Task: estimate the DFT (r2SCAN) result for α-MnSO₄.
Answer: volume 12.0 Å³ per atom
As measured, it has a volume of 12.09 Å³/atom (diffraction).

Task: estimate the DFT (r2SCAN) result for Ba2 Ca1 O6 Ta1 (C2/m).
Answer: calculated energy gap 0.00 eV

Task: estimate the r²SCAN0 result for C₆H₁₆CoN₁₀O₈ (P-1) (+1.2% biaxial strain in the (001) plane).
Answer: calculated energy gap 6.35 eV

Task: estimate the r²SCAN+D3(BJ) result for CuGaP2Se6 (P-31c) (remark: doubtful).
Answer: harmonic mean of the directional hole effective masses 0.813 m0

Q: What does DFT-PBEsol give for Gd1 Mg2 Pt9 (R-3m)?
A: The ρ_calc is 15.66 g cm⁻³, the mean NN distance is 2.723 Å, the a is 5.261 Å, the c lattice constant is 26.03 Å and the average Pt-site bond length (first coordination sphere) is 2.655 Å.

Task: estimate the r²SCAN-L result for TiTaRu2Si4 (P4mm).
Answer: density of states within about 0.2 eV of the Fermi energy 0.678 states/eV per atom

Q: What does MACE-MPA-0 (machine-learned potential) give for Ga3 Ti1 (Pm-3m)?
A: The speed of sound (longitudinal, polycrystalline) is 5.013 km s⁻¹, the polycrystalline transverse sound velocity is 2.652 km s⁻¹ and the Debye temperature from elastic wave velocities is 352.7 K.

Q: What does DFT-PBEsol give for Bi1 Ga1 O6 Te1 (P312)?
A: The E_form is -1.47 eV atom⁻¹.

Q: What does MACE-MPA-0 (machine-learned potential) give for BaMn2PAs (I4mm) (remark: without LO-TO splitting)?
A: The highest optical phonon frequency at Γ is 327 cm-1.

Task: estimate the r²SCAN+D3(BJ) result for Hf1 Mo1 S6 Zr1 (P-31m).
Answer: calculated energy gap 0.00 eV

Task: estimate the PET-OMat-S (machine-learned potential) result for AuSnSb (F-43m).
Answer: speed of sound (longitudinal, polycrystalline) 2.963 km s⁻¹, polycrystalline transverse sound velocity 0.962 km s⁻¹ and Debye temperature from elastic wave velocities 109.0 K

Q: What does r²SCAN+rVV10 give for F6 Ni1 Ta1 (C2/m) (on the lattice of PdTaF6)?
A: The maximum site-projected spin moment is 1.047 μB.